Computed values

According to PBEsol, In2Al2BAs5 in R3m has a second-order elastic constant C44 of 29.33 GPa, a Poisson's ratio (Voigt–Reuss–Hill average) of 0.297, a theoretical Vickers hardness (Hv, empirical model) of 4.847 GPa, a polycrystalline longitudinal sound velocity of 4.809 km/s, a transverse acoustic velocity vT in polycrystalline form of 2.582 km/s and an elastic-constant Debye temperature TD of 301.5 K. At the MACE-MPA-0 (machine-learned potential) level, Ba2SrLu4O9 in R3 shows a second-order elastic constant C44 of 43.97 GPa, a maximum zone-centre phonon frequency ω_max of the modelled cell of 656.9 cm^-1, an energy of mixing ΔE_mix (reference states: Ba3Lu4O9 and Sr3Lu4O9, both in space group R3) of -8.487 meV/atom, a Poisson's ratio (Voigt–Reuss–Hill average) of 0.285, a polycrystalline longitudinal sound velocity of 4.908 km/s and a transverse acoustic velocity vT in polycrystalline form of 2.690 km/s. According to HSE06, A-type lutetium(III) oxide has a second-order elastic constant C44 of 88.33 GPa, a Poisson's ratio (Voigt–Reuss–Hill average) of 0.368, a polycrystalline longitudinal sound velocity of 4.658 km/s, a transverse acoustic velocity vT in polycrystalline form of 2.128 km/s and an elastic-constant Debye temperature TD of 305.3 K. In experiments on Lu2O3 (Ia-3), the Poisson's ratio is 0.287 (polycrystal, 95.7% dense, 293 K, sonic resonance). In experiments on Lu2O3 (Mn2O3 type, Ia-3), the longitudinal speed of sound is 5.073 km/s (polycrystal, 293 K, 96% dense, resonance), the transverse speed of sound is 2.772 km/s (polycrystal, 293 K, 96% dense, resonance) and the Debye temperature is 376.1 K (polycrystal, 293 K, from elastic constants, 96% dense). According to SevenNet-0 (machine-learned potential), In2GaTe2Se in I4mm, tetragonal has a second-order elastic constant C44 of 6.71 GPa, a Poisson's ratio (Voigt–Reuss–Hill average) of 0.341, a polycrystalline longitudinal sound velocity of 2.706 km/s, a transverse acoustic velocity vT in polycrystalline form of 1.328 km/s and an elastic-constant Debye temperature TD of 144.9 K. According to SevenNet-0 (machine-learned potential), Hf2Ta3Nb2C7 in R-3m has a second-order elastic constant C44 of 179.4 GPa and a Poisson's ratio (Voigt–Reuss–Hill average) of 0.299. At the MACE-MPA-0 (machine-learned potential) level, SrScPd2Al in I-4m2, tetragonal shows a second-order elastic constant C44 of 25.92 GPa, a Poisson's ratio (Voigt–Reuss–Hill average) of 0.315, a polycrystalline longitudinal sound velocity of 4.010 km/s, a transverse acoustic velocity vT in polycrystalline form of 2.084 km/s and an elastic-constant Debye temperature TD of 247.6 K. At the MACE-MPA-0 (machine-learned potential) level, Y2PtAl in P4/mmm, tetragonal shows a second-order elastic constant C44 of 41.07 GPa, a Poisson's ratio (Voigt–Reuss–Hill average) of 0.324, a polycrystalline longitudinal sound velocity of 4.148 km/s, a transverse acoustic velocity vT in polycrystalline form of 2.115 km/s and an elastic-constant Debye temperature TD of 249.3 K. According to SevenNet-0 (machine-learned potential), ScPO3 in R3m has a second-order elastic constant C44 of 20.94 GPa, a Poisson's ratio (Voigt–Reuss–Hill average) of 0.331, a polycrystalline longitudinal sound velocity of 5.763 km/s, a transverse acoustic velocity vT in polycrystalline form of 2.899 km/s and an elastic-constant Debye temperature TD of 397.1 K. According to SevenNet-l3i5 (machine-learned potential), Ta4WCr in P4/mmm has a second-order elastic constant C44 of 32.66 GPa, a Poisson's ratio (Voigt–Reuss–Hill average) of 0.419, a polycrystalline longitudinal sound velocity of 4.073 km/s, a transverse acoustic velocity vT in polycrystalline form of 1.522 km/s and an elastic-constant Debye temperature TD of 201.1 K. At the r2SCAN level, Ti2CuAl3 in P6_3/mmc, hexagonal (remark: doubtful) shows a second-order elastic constant C44 of 88.62 GPa, a maximum zone-centre phonon frequency ω_max of the modelled cell of 525.2 cm^-1, a Poisson's ratio (Voigt–Reuss–Hill average) of 0.202, a polycrystalline longitudinal sound velocity of 7.580 km/s, a transverse acoustic velocity vT in polycrystalline form of 4.634 km/s and an elastic-constant Debye temperature TD of 616.4 K. According to PBEsol, LaYO3 (lanthanum yttrium oxide) in R-3, rhombohedral has a second-order elastic constant C44 of 47.37 GPa, a Poisson's ratio (Voigt–Reuss–Hill average) of 0.330, a polycrystalline longitudinal sound velocity of 5.689 km/s, a transverse acoustic velocity vT in polycrystalline form of 2.869 km/s and an elastic-constant Debye temperature TD of 382.6 K. According to r2SCAN, K3Au3As2 in R-3m, rhombohedral has a second-order elastic constant C44 of 11.01 GPa, a Poisson's ratio (Voigt–Reuss–Hill average) of 0.329, a polycrystalline longitudinal sound velocity of 2.459 km/s, a transverse acoustic velocity vT in polycrystalline form of 1.240 km/s and an elastic-constant Debye temperature TD of 136.8 K. According to PET-OMat-S (machine-learned potential), Co2BiO6 in P-31m, trigonal has a second-order elastic constant C44 of 80.86 GPa, a Poisson's ratio (Voigt–Reuss–Hill average) of 0.255, a polycrystalline longitudinal sound velocity of 5.542 km/s, a transverse acoustic velocity vT in polycrystalline form of 3.179 km/s and an elastic-constant Debye temperature TD of 474.1 K. According to MACE-MPA-0 (machine-learned potential), SrPt2GaAl in I-4m2, tetragonal has a second-order elastic constant C44 of 35.30 GPa, a Poisson's ratio (Voigt–Reuss–Hill average) of 0.354, a polycrystalline longitudinal sound velocity of 3.521 km/s, a transverse acoustic velocity vT in polycrystalline form of 1.675 km/s and an elastic-constant Debye temperature TD of 205.4 K. According to MACE-MPA-0 (machine-learned potential), Co2AgAl3 in P4/mmm, tetragonal has a second-order elastic constant C44 of 68.44 GPa, a Poisson's ratio (Voigt–Reuss–Hill average) of 0.321, a polycrystalline longitudinal sound velocity of 5.981 km/s, a transverse acoustic velocity vT in polycrystalline form of 3.073 km/s and an elastic-constant Debye temperature TD of 435.4 K. According to AM05, NaBC in P-6m2, hexagonal has a second-order elastic constant C44 of 47.33 GPa, a Poisson's ratio (Voigt–Reuss–Hill average) of 0.185, a polycrystalline longitudinal sound velocity of 10.35 km/s, a transverse acoustic velocity vT in polycrystalline form of 6.431 km/s and an elastic-constant Debye temperature TD of 996.3 K.